## Te4 Zr5(120) surface (space group I4/m)
r2SCAN+rVV10 results
WF: 3.57 eV

## Si: silicon with 2 Si removed, in charge state +1, structure 3a47be
Our DFT code (PBEsol) results
E − E_initial: -1.27 eV

## defect chalcopyrite ZnGa2S4
DD-RSH-CAM with spin-orbit coupling results
calculated energy gap: 4.22 eV

## silicon–germanium containing 10% germanium and 10^19.87 boron atoms/cm³, annealed at 625 °C following growth at 900 °C in a hydrogen ambient of 10^0 bar
VASP (PBEsol with hybrid band edges) results
log10 of the free hole concentration p in cm⁻³: 19.87
log₁₀(compensating charge density/cm⁻³): 12.32
μ − μ_sat: 0.244 eV

## Er8 H8 Li2 S9 (space group P63/mmc)
r2SCAN results
enthalpy of formation: -1.75 eV per atom

## Cl6 Na2 Sn1 (space group R3)
r2SCAN, averaged at 300 K results
direction-averaged hole mass: 18.37 m0

## Al2 Ga7 O15 Sc1 (space group R-3)
r2SCAN results
enthalpy of formation: -2.46 eV per atom

## dilute Tl in Ir (720 °C)
PBEsol barriers and modes in the five-frequency model results
log₁₀[D_solute/(cm² s⁻¹)]: -23.56

## LuTa8Ru (space group P4/nmm), (001) surface
r2SCAN results
surface formation energy: 0.78 J/m^2

## TbTh2Al6 (space group P6/mmm), interstitial H
r2SCAN results
remark: 4f moments left out
binding energy (BE) of one additional H atom: 0.39 eV
V(host + one H atom) − V(host): 4.1 Å³
M_tot(host cell + one H atom) − M_tot(host cell): 0.00 Bohr magnetons

## cation-initiated InP on germanium strained by +1.8% (with silicon–aluminum pairs)
VASP (LAK) results
remark: positive if it keeps its carrier in the second material
valence band offset: 1.17 eV
CBM offset: 0.156 eV

## Ti2Hg2O (space group P-3m1), face: (0 0 1)
a learned potential, on slabs that it relaxed and DFT didn't results
area-weighted surface energy of the Wulff shape (MLIP-relaxed slabs, no DFT relaxation): 1.25 J/m^2
area fraction of the dominant facet family in the Wulff shape (MLIP-relaxed slabs, no DFT relaxation): 24 %
equilibrium morphology flatness from MLFF-optimised slabs without DFT re-optimisation: 1
equilibrium morphology elongation (slabs optimised with an ML potential, not with DFT): 1.04
sphericity Ψ of the Wulff construction from slabs optimized with a machine-learned interatomic potential and not with DFT: 0.93
relative area of the {001} form in the equilibrium morphology (slabs optimised with a machine-learning force field, not by DFT): 18 %

## alpha-MgPd3 (space group I4/mmm)
r2SCAN results
magnetic moment: 0.00 μB per atom

## As1 Mo1 Tc1 (space group Pnma)
r2SCAN results
crystallographic density Dx: 9.92 g/cm³
energy above the convex hull of competing phases: 166 meV atom⁻¹
crystal binding energy relative to isolated atoms: 4.97 eV per atom
Fermi-level density of states: 0.59 per eV per atom

## YTi2Si (space group Cmcm)
r2SCAN results
magnetic moment: 0.09 μB per atom

## ε-Zn(OH)2
r2SCAN results
enthalpy of formation: -1.28 eV per atom
experiment: formation enthalpy -153.5 kcal/mol (I, 298 K, stable form)

## Ti3SnH (space group Pm-3m)
r2SCAN+rVV10 results
crystallographic density Dx: 6.10 g/cm³
energy above the convex hull of competing phases: -20 meV atom⁻¹
crystal binding energy relative to isolated atoms: 4.58 eV per atom
Fermi-level density of states: 0.93 per eV per atom

## as-grown Si:Ga (Ga concentration 10^20.3 cm⁻³, growth at 1200 °C)
HSE (25% exact exchange in Si, 33% in Ge) defect energies in mass action results
log10 of the free hole concentration p in cm⁻³: 20.30
μ − μ_sat: 0.146 eV

## Mo1 N4 Si2 (space group P63/mmc)
r2SCAN+rVV10 results
enthalpy of formation: -1.16 eV per atom

## Pt2 Sc1 Ti1 (space group Fm-3m)
r2SCAN+rVV10 results
enthalpy of formation: -1.02 eV per atom

## C1 Cl2 La2 (space group Immm)
r2SCAN+rVV10 results
enthalpy of formation: -1.73 eV per atom

## OsRh2Ir2 (space group P63/mmc)
r2SCAN results
enthalpy of formation: 0.00 eV per atom

## Pb4 Pt1 (space group P4/nbm)
PBE results
calculated energy gap: 0.00 eV
experiment: band gap 0 eV (tetragonal, related to C16, a metal, no gap)

## AlIn3As3Sb on AlGa3Sb4 at +0% strain, cation first
PBEsol results
abs(ε_barrier): 0.465 %

## Nb1 Rh1(100) surface (space group P4/mmm)
PBE results
surface formation energy: 2.43 J/m^2

## S4 Th3 Zr1 (space group Cmmm)
r2SCAN results
magnetic moment: 0.00 μB per atom

## Pd(100)|MgO|NiO|MgO at +1.6% strain
VASP (PBE+U) results
work function W: 3.33 eV
ordering energy: 70.7 meV
2D stress of the film: -12.2 N/m
ideal work of adhesion: 0.717 J/m^2

## S2 Sn1 (space group P42/nmc)
HSE06 results
calculated minimum direct energy gap: 2.05 eV
experiment: S2 Sn1 (P-3m1): smallest direct gap 2.88 eV (optical measurement)

## Cu2 Ta3 Ti1 (space group P4mm)
r2SCAN results
enthalpy of formation: -0.02 eV per atom

## Ge2 O1 Se6 Sr2 Zn1 (space group P-421m)
r2SCAN results
enthalpy of formation: -1.31 eV per atom

## AgMo6S8 Chevrel phase(10-11) surface
r2SCAN results
surface formation energy: 0.53 J/m^2

## F12 Mg1 Sb2 (space group R-3)
r2SCAN+rVV10 results
hole self-trapping energy: 1.45 eV
ε_STH − ε_VBM: 3.47 eV